DFT results

We ran r²SCANh on TaFrTeO6 (space group Imma, no. 74) and found that its calculated minimum direct band gap is 4.43 eV and its density is 7.59 g/cm^3. When double perovskite Ba2MgWO6 (space group Fm-3m) is calculated with HSE06, the calculated minimum direct band gap is 4.39 eV. When BiRb3Se3 (space group R3m, no. 160) is calculated with HSE06, the calculated minimum direct band gap is 2.25 eV and the calculated SOC-corrected band gap is 2.09 eV. We ran HSE06 on Dy2Si9B36C (space group Cm) (remark: 4f levels left out) and found that its calculated minimum direct band gap is 2.08 eV. When α-CdP2 is calculated with HSE06, the calculated minimum direct band gap is 2.46 eV and the calculated SOC-corrected band gap is 2.10 eV. Experiment gives CdP2 (P43212) a band gap of 2.02 eV (single crystal, 293 K). Experiment gives CdP2 (phase not stated) a band gap of 2.02 eV. We ran HSE06 on Mo3Ni2O8 (space group P63mc, no. 186) and found that its calculated minimum direct band gap is 2.77 eV and its calculated SOC-corrected band gap is 2.73 eV. Measurements on it find a band gap of 1.7 eV (polar hexagonal A2Mo3O8 (kamiokite type), single crystal, optical transmittance). We ran HSE06 on Ga3RbTe4 (space group Pbam, no. 55) and found that its calculated minimum direct band gap is 1.46 eV. We ran HSE06 on Sr4KP2I3 (space group R-3m, no. 166) and found that its calculated minimum direct band gap is 2.56 eV. When Mg38TeSe31S6 (space group P-6) is calculated with HSE06, the calculated minimum direct band gap is 3.34 eV. When Cu4GeS4 (space group P21/c, no. 14) is calculated with HSE06, the calculated minimum direct band gap is 1.38 eV and the calculated SOC-corrected band gap is 1.37 eV. When BiBO3 (space group R-3c) is calculated with HSE06, the calculated minimum direct band gap is 4.46 eV. When InO2H (space group Pmn21, no. 31) is calculated with HSE06, the calculated minimum direct band gap is 3.56 eV, the calculated SOC-corrected band gap is 3.56 eV, the density is 6.12 g/cm^3 and the decomposition energy (negative if stable) is 7 meV atom⁻¹. In the lab, it shows an optical gap of 3.7 eV (at an unstated temperature, by diffuse reflectance, on a powder) and a density of 6.25 g/cm³ (X-ray density). We ran HSE06 on MgLi4O3 (space group Pbcn, no. 60) and found that its calculated minimum direct band gap is 6.07 eV, its density is 2.25 g/cm^3 and its decomposition energy (negative if stable) is 42 meV atom⁻¹. When La2Mo3O12 (space group C2/c) is calculated with HSE06, the calculated minimum direct band gap is 5.26 eV, the calculated SOC-corrected band gap is 5.26 eV, the density is 4.82 g/cm^3 and the decomposition energy (negative if stable) is 21 meV atom⁻¹. Experimentally, it has a band gap of 3.6 eV (crystalline La2Mo3O12 with isolated MoO4 tetrahedra, powder, diffuse reflectance) and a density of 4.77 g/cm³ (given as specific gravity). When ordered Hf0.5Zr0.5F4 (space group C2, no. 5) is calculated with HSE06, the calculated minimum direct band gap is 7.42 eV. When Zn2FeRuP4O14 (space group P-1, no. 2) is calculated with HSE06, the calculated minimum direct band gap is 3.46 eV.